Simulation summary

Ga2Sn2S5 [Pna21, orthorhombic] was studied in AM05, where its calculated VBM–CBM gap equals 1.58 eV. In experiments on Ga2Sn2S5 (orthorhombic), the band gap is 2.14 eV. NaCl-type ytterbium(II) selenide was studied in r²SCANh, where its incompressibility equals 52 GPa. In the lab, it shows a bulk modulus of 61 GPa (powder, high-pressure X-ray diffraction).